Calculated properties

| Crystal | Space group | Case | lab value | Method | Remark | Phonon-induced electrical resistivity parallel to the basal plane at 300 K [μΩ-cm] | e-ph resistivity at 300 K (I ∥ c) [μΩ-cm] | EPC constant λ | Mean free path le of conduction electrons at 300 K [nm] |
|---|---|---|---|---|---|---|---|---|---|
| Ti2AlC MAX phase | P63/mmc | - | resistivity 36 μΩ cm (295 K), resistivity 22.6 μΩ cm (298 K, electrical conductivity) | DFT (PBEsol) | - | 8.474 | 33.42 | 0.153 | 15.83 |
| trigonal Ag1 Cu1 Ru1 | #156 | - | - | DFT (PBEsol) | doubtful | 19.63 | 26.64 | 0.661 | 4.351 |
| ScAuGe | P63mc | at 10 GPa | ScAuGe (P63mc) at ambient pressure: resistivity 60 μΩ cm (polycrystal, 300 K) | DFT (PBEsol) | doubtful | 36.90 | 107.5 | 0.358 | 45.30 |
| TiCd | P4/nmm | - | - | DFT (PBEsol) | - | 20.87 | 25.59 | 0.399 | 8.783 |
| trigonal Al3 Cu1 Pt1 | #156 | - | - | DFT (PBEsol) | - | 7.992 | 10.33 | 0.216 | 19.88 |
| HfMoN2 | P-6m2 | - | - | DFT (r2SCAN) | doubtful | 118.4 | 165.7 | 1.486 | 1.145 |
| hexagonal Al1 Ru1 | #194 | - | Al1 Ru1 (Pm-3m): resistivity 14.3 μΩ cm (polycrystal, 300 K, van der Pauw) | DFT (PBEsol) | - | 26.55 | 2.966 | 0.376 | 9.737 |
| B2 YZn | Pm-3m | +1% biaxial strain in the (001) plane | unstrained YZn (β' (ordered beta-brass type), Pm-3m): resistivity 30 μΩ cm (single crystal, 298 K, approximate value) | DFT (PBEsol) | - | 61.39 | 75.16 | 0.804 | 1.971 |